Calculated properties

crystal; space group; system; functional; volume [Å³ per atom]; expt.
lead dioxide; C2/m; -; r2SCAN; 14.7; PbO2 (P42/mnm): volume = 13.88 Å³/atom (diffraction)
C40 titanium disilicide; P6₂22; pressure: 3 GPa; HSE06; 13.6; TiSi2 (Fddd) at ambient pressure: volume = 14.14 Å³/atom (diffraction)
ε-Bi2O3; Pccn; +1% uniaxial strain along [100]; PBEsol; 17.7; unstrained Bi2O3 (Pccn): volume = 17.62 Å³/atom (293 K, diffraction)
ZnHgPb₂S₄; R3m; -; PBEsol; 27.3; -